Calculated properties

1. LaAlO3 [Imma]: PET-MAD-S 1.6 (machine-learned potential) energy per atom referenced to the R-3c structure 0.09 meV/atom
2. ordered ZnS₀.₅Se₀.₅ [P-4m2, No. 115], (110) biaxial strain, ε = +1.6%: GW (G0W0 from PBEsol) calculated minimum direct band gap 2.244 eV
3. Hf₂IrSi₈Ti₅ [Pm, No. 6]: GGA-PBEsol density of states within about 0.4 eV of the Fermi energy 0.478 states/eV per atom
4. As₂In₃Sb [P1, No. 1], (010) biaxial strain, ε = +1.5%: r²SCAN volume per atom 31.3 Å^3/atom
5. ordered Bi₂Ga₀.₅Al₀.₅Sb₃ [Pm, No. 6]: GGA-PBE calculated VBM–CBM gap 0.00 eV
6. CdZn2Te3 [I-4m2], +1.5% shear strain between [001] and [110]: GGA-PBE calculated minimum direct band gap 0.804 eV
7. CrCuO₆V₂ [C2, No. 5]: PBE+U net spin moment 0.50 μB per atom
8. ordered W₀.₅Mo₀.₅O₃ [Pmc2₁, No. 26], uniaxial strain ∥ [010]: +1%, transverse dimensions constant: rVV10 calculated minimum direct band gap 2.534 eV
9. Bi3AlO6 [R3]: GGA-PBEsol (remark: doubtful: it includes the strain energy of another functional's geometry) formation energy -1.57 eV atom⁻¹
10. S₅SeZn₆ [P3m1, No. 156]: GGA-PBEsol unit-cell edge length a 3.820 Å, c-axis length 18.76 Å, ρ 4.425 g cm⁻³, average distance from each atom to its closest neighbor 2.329 Å
11. Cu₃O₂Tl [R-3m, No. 166]: GGA-PBEsol (remark: doubtful) formation energy -0.39 eV atom⁻¹
12. potassium aluminum molybdate (KAlMo₂O₈) [P-3m1, No. 164], (0001) biaxial strain, ε = -2.4%: GGA-PBE volume per atom 16.2 Å^3/atom
13. Ag₂FLi₂P [P4mm, No. 99], under an applied pressure of 10 GPa: LDA volume per atom 12.2 Å^3/atom
14. Al₂BaO₆Zr [P4/mmm, No. 123]: GGA-PBEsol (remark: doubtful) hole effective mass mh* harmonically averaged over directions 0.794 m0
15. K₂Mn₂O₁₉Ti₇ [C2/m, No. 12]: PBE+U volume per atom 12.2 Å^3/atom
16. AsTe [Fm-3m, No. 225]: SevenNet-l3i5 (machine-learned potential) volume per atom 26.2 Å^3/atom
17. PdPtSi2 [P21/m], -1.5% uniaxial strain along [010]: GGA-PBEsol strain energy 1.255 meV/atom, tension-positive uniaxial stress -1.570 GPa
18. HfSi₄Ta₃ [Pmmn, No. 59]: optB88-vdW density of states within about 0.4 eV of the Fermi energy 0.425 states/eV per atom
19. C₅Ge₃PbSi₇ [Pm, No. 6]: LAK (remark: doubtful: it includes the strain energy of another functional's geometry) formation energy 0.38 eV atom⁻¹
20. ordered In₀.₅Ga₀.₅S₀.₂₅Se₀.₇₅ [P3m1, No. 156], (0001) biaxial strain, ε = +2.4%: r2SCAN+D3(BJ) calculated VBM–CBM gap 0.59 eV
21. AlNi₄Ti₃ [Im-3m, No. 229]: MACE-MPA-0 (machine-learned potential) K0 142 GPa
22. cubic perovskite SRO: GGA-PBE (remark: doubtful) volume per atom 12.6 Å^3/atom [observed: SrRuO3 (Pnma): volume 12.08 Å³/atom (diffraction)]
23. ordered Cd₀.₅Zn₀.₅S [R3m, No. 160], (10-10) biaxial strain, ε = -1.5%: HSE06@PBE calculated minimum direct band gap 2.389 eV
24. Ga₅InN₆ [Cm, No. 8], (001) biaxial strain, ε = +2%: PET-OMat-S (machine-learned potential) volume per atom 12.8 Å^3/atom
25. tetragonal perovskite strontium hafnate, (001) biaxial strain, ε = -1.5%: GGA-PBEsol strain energy 5.999 meV/atom, avg. in-plane stress (+ = tension) -4.880 GPa
26. B27 titanium monosilicide, +3% [010] uniaxial strain: r²SCAN volume per atom 14.9 Å^3/atom
27. anti-Ruddlesden-Popper Ba₄OSb₂ [I4/mmm, No. 139]: GGA-PBE volume per atom 36.8 Å^3/atom [observed: volume 33.55 Å³/atom (diffraction)]
28. zirconium germanate (ZrGeO₄) [I-4m2, No. 119], under an applied pressure of 6 GPa: GGA-PBEsol calculated minimum direct band gap 3.596 eV
29. Ag₃Zn [Pm-3m, No. 221], using the Pt₃Zn cell parameters: r²SCAN density of states within about 0.2 eV of the Fermi energy 0.242 states/eV per atom, average band velocity magnitude at EF 13.13 10⁵ m/s
30. ordered NbSe₁.₂₅Te₀.₇₅ [P3m1, No. 156]: optB86b-vdW (remark: doubtful) density of states within about 0.4 eV of the Fermi energy 0.782 states/eV per atom
31. wurtzite mercury telluride: WC (remark: doubtful) Voigt–Reuss–Hill shear modulus 12.67 GPa, aggregate Young's modulus Y (VRH) 34.50 GPa, C11 59.09 GPa, C12 37.00 GPa, C13 27.31 GPa, C33 72.34 GPa [observed: HgTe (F-43m): shear modulus 14.6 GPa (290 K, Hill average from single-crystal stiffnesses), Young's modulus 39.4 GPa (290 K, Hill average from single-crystal stiffnesses)]
32. HfKLaO₆Ti [Pmm2, No. 25], (100) biaxial strain, ε = +2.4%: GGA-PBEsol calculated minimum direct band gap 2.785 eV